Calculated properties

With HSE06, we obtain for magnesium metasilicate post-perovskite [Cmcm] a calculated E$_g$^dir of 7.03 eV. In experiments on MgSiO3 (enstatite, Pbca), the band gap is 8.8 eV (300 K, normal-incidence specular reflectance).
With HSE06, we obtain for CaGaO(BO$_3$) [Ccc2] a lattice contribution to the thermal conductivity at 300 K, maximum over all directions (Boltzmann transport, HSE06) of 4.08 W/m·K.
With r2SCAN, we obtain for PbZrO4 [I41/a] a net magnetic moment μ of 0.0 μB/atom.
Calculations on the (13-1) surface of Ca2Ta2O7 [C2/m] with r2SCAN yield a surface energy of 0.9 J m-2.
Calculations on Nd$_2$Mn$_3$CuGe$_4$ [P-4m2] with r2SCAN (remark: 4f moments left out) yield a maximum local magnetic moment of 3.68 μ_B, a magnetisation μ$_{0M}$ of 0.00 T, an unsigned degree of spin polarisation at E$_F$ of 0.00 % and a ferromagnetic stabilization energy relative to the lowest competing magnetic order of -16 meV per magnetic atom.
With r2SCAN, we obtain for Sc$_6$Sn$_2$O [P-3m1] a principal plasma energy ratio ħω_p,mid/ħω_p,max of 1, a fraction of incident solar radiation absorbed by a flat surface of 54 %, a visible light transmission (VLT) at 10 nm film thickness of 32 %, a plasmonic figure of merit −ε′/ε″ at 633 nm of 0.00, a reflectance (633 nm) of 46 % and a reflectivity difference ΔR between polarisations at λ = 633 nm of 8 points.
Calculations on CdGe2O5 [P-1] with G0W0 with the Bethe-Salpeter equation (from r2SCAN) yield a lowest G₀W₀-BSE excitation energy at Q = 0 of 4.20 eV and a calculated exciton binding energy E$_b$ accounted for in the optical band gap of 0.26 eV.
Calculations on Na$_4$Cu$_3$GaO$_8$ [P2/m] with r2SCAN+U yield a mass density of 4.57 g cm⁻³.
Calculations on orthorhombic perovskite strontium zirconate [Pnma] (gap: HSE06, wavelength: 589, thickness: 500) with r2SCAN with independent particles and HSE06's gap yield a variation of the optical absorption onset with polarisation of 0.03 eV, an optical absorption coefficient α at 589 nm of 0.00 per μm, a photovoltaic efficiency limit for an absorber thickness of 500 nm of 0.0 %, an electronic contribution to the relative permittivity at the independent-particle level of 3.93 and a V$_d$ of 38.6.
Calculations on CaAu$_2$ [Imma] with the Boltzmann equation for a metal (r2SCAN, scaled by Ziman's formula, with PBEsol's spin-orbit correction) yield a phonon-limited resistivity at 77 K from the Ziman formula (r2SCAN, including any spin-orbit correction) of 3.09 μΩ·cm.
Calculations on Sc2NiPt [Fm-3m] with r2SCAN yield a mass density of 8.54 g cm⁻³, an energy above the lowest-energy combination of other phases of 1 meV per atom, a cohesive energy per atom of 5.49 eV/atom and a total density of states (TDOS) at E$_F$ of 0.61 per eV per atom.
With r2SCAN+rVV10, we obtain for ZrSiSe [P4/nmm] a formation energy per atom of -1.2 eV/atom.
Calculations on MgAu$_2$ [Cmcm] with r2SCAN+rVV10 yield a bulk modulus K of 118 GPa.
With BEEF-vdW, we obtain for Ba3CaPd [Cm] a mass density of 4.03 g cm⁻³, an energy above the lowest-energy combination of other phases of 38 meV per atom and a total density of states (TDOS) at E$_F$ of 0.81 per eV per atom.
Calculations on Sc$_5$MgIn$_3$ [P6$_3$/mcm] with r2SCAN yield a mean absorption cross section per unit volume of a small sphere in water at wavelengths from 400 to 700 nm of 18.7 μm² per μm³.
Calculations on In2Te [P-3m1] with r2SCAN+rVV10 yield a formation energy per atom of -0.3 eV/atom. Experimentally, In2Te (phase not stated) has a formation enthalpy of -19 kcal/mol, or -0.275 eV/atom (298 K).
With r2SCAN, we obtain for the (121) face of ZnInAlSe$_4$ [I-4] a surface energy of 0.6 J m-2.
With r2SCAN, we obtain for silver sulfide (Ag$_2$S) [Cmcm] a formation energy per atom of -0.1 eV/atom. When Ag2S (P21/c) is measured, the formation enthalpy is -32.6 kJ/mol.
Calculations on the (0001) face of SrBi$_2$O$_6$ [P-31m] with r2SCAN+rVV10 (remark: perhaps lowered by a distortion) yield a surface energy of 1.6 J m-2.
With r2SCAN+rVV10, we obtain for KSbSe$_2$ [P-1] a mass density of 4.38 g cm⁻³, an energy above the lowest-energy combination of other phases of -19 meV per atom and a cohesive energy per atom of 3.09 eV/atom.
Calculations on olivine-type Mg$_2$GeSe$_4$ with HSE06 yield a calculated E$_g$^dir of 2.55 eV. Measurements on it find a band gap of 2.02 eV (orthorhombic, single crystal).
With Boltzmann equation in the hybrid HSE06, we obtain for Ga$_2$GeO$_5$ [Pnnm] a κ$_C$/(κ$_P$ + κ$_C$) at 300 K (phonon BTE, HSE06) of 13.38 %, a HSE06 Boltzmann-transport lattice thermal conductivity anisotropy (highest/lowest direction) at 300 K of 1.72, a smallest eigenvalue of the HSE06 κ$_l$ tensor at 300 K of 3.08 W/m·K, a mean ratio of phonon linewidth to phonon frequency at 300 K from the Boltzmann equation with HSE06 force constants of 2.99 % and a mean phonon thermal conductivity at 300 K from Boltzmann transport with the HSE06 hybrid functional of 4.30 W/m·K.
With r2SCAN+rVV10, we obtain for K$_2$PdP$_2$ [Cmcm] a shear modulus G of 15 GPa and an elastic modulus (E) of 38 GPa.
With r2SCAN+U, we obtain for Mg$_3$VO$_4$ [Pm-3m] a net magnetic moment μ of 0.0 μB/atom.
With Ziman's formula (on r2SCAN's electron-phonon coupling, with PBEsol's spin-orbit correction), we obtain for Nb$_3$Te [Pm-3n] a temperature coefficient of the phonon-limited resistivity at 300 K (r2SCAN, with any spin-orbit correction) of 0.366 % per K.
With r2SCAN, at 300 K with vibrations, we obtain for β-dicalcium silicate a mean atomic volume at T = 300 K (r²SCAN, lattice vibrations included) of 12.45 Å³/atom. In experiments on Ca2SiO4 (P21/c), the volume is 12.38 Å³/atom (diffraction).
Calculations on holmium oxysulfide (Ho$_2$O$_2$S) [P-3m1] with r2SCAN yield a formation energy per atom of -3.6 eV/atom.
With r2SCAN+rVV10, we obtain for Sc$_5$SbSe$_4$ [R-3m] a net magnetic moment μ of 0.0 μB/atom.
With Boltzmann equation in r2SCAN+rVV10, we obtain for Ca$_5$Ga$_2$As$_6$ [Pbam] a wave-like tunneling fraction of the lattice thermal conductivity at 300 K from the Boltzmann transport equation with r2SCAN of 10.01 %, a ratio of largest to smallest principal lattice thermal conductivity at 300 K from the phonon Boltzmann equation at the r²SCAN level of 1.89, a smallest principal value of the lattice thermal conductivity tensor at 300 K from the Boltzmann transport equation with r²SCAN of 2.18 W/m·K, a mean phonon Γ/ω at 300 K (r2SCAN BTE) of 1.44 % and an average lattice thermal conductivity at 300 K (r2SCAN+rVV10) of 2.86 W/m·K.
Calculations on thortveitite (Sc2Si2O7) [C2/m] with PBE0 yield an ε$_s$ of 9.
With r2SCAN+U, we obtain for the (111) face of CuTaO$_3$ [C2/m] (remark: perhaps lowered by a distortion) a surface energy of 0.8 J m-2.
With LDA, we obtain for cobalt ludwigite (Co$_3$O$_2$(BO$_3$)) (compare: mixture) a LDA equilibrium volume of 8.26 Å³/atom, a LDA formation energy of -1.488 eV/atom and a largest atomic magnetic moment in the local density approximation of 1.55 μ_B. In the lab, Co3O2(BO3) (Pbam) shows a volume of 9.17 Å³/atom (diffraction).